DFT results

stishovite (SiO2) (P42/mnm) by PET-MAD-S 1.6 (machine-learned potential) → volume 8 Å³ per atom; vs measured: volume = 7.77 Å³/atom (diffraction)
tetragonal GeO2 by PET-OMAD-S (machine-learned potential) → volume 9 Å³ per atom; vs measured: volume = 9.26 Å³/atom (diffraction)
trigonal ordered In0.5Ga0.5P (P3m1, No. 156), (0001) biaxial strain, ε = -0.8% by PW91 → volume 24 Å³ per atom
rock-salt MgSe (Fm-3m, No. 225) by PBE+D4 → volume 21 Å³ per atom